Calculated properties

Crystal; Space group; Case; measured; Method; Result
Si2N2O; Cmc21; (010) surface, 11.1 Å film; -; DFT-PBE; calculated smallest direct gap 3.208 eV
M'-YTaO4; P2/c; (010) surface, 5.4 Å film; YTaO4 (P2/c): optical gap 5.1 eV (at an unstated temperature, from absorption and luminescence, on a powder); DFT (LDA); calculated band gap 4.56 eV